Compound & Space group & Case & Functional & Result & observed \\
\hline
PbBr$_{2}$ & P4$_{2}$/mnm & +0.5% isotropic strain within the (001) plane & HSE06@PBE & calculated smallest valence-to-conduction band gap at the same k-point 3.290 eV & unstrained PbBr2 (Pnma): optical gap = 3.93 eV (8 K, two-photon excitation spectroscopy) \\
CaHfNi4Si4 & C2/m & -2% uniaxial strain along [100] & PBEsol & a 10.03 Å; cell length b 3.862 Å; c 7.721 Å; volumetric mass density 6.759 g/cm³; average nearest-neighbor distance 2.374 Å; shortest Ni nearest-neighbour distance 2.217 Å & - \\
PbAg$_{2}$PI & P3m1 & - & rev-vdW-DF2 & Debye temperature from elastic constants 163.8 K & - \\
zinc-blende SiGe & - & - & PW91 & energy relative to the P3m1 phase 0.05 meV atom⁻¹ & - \\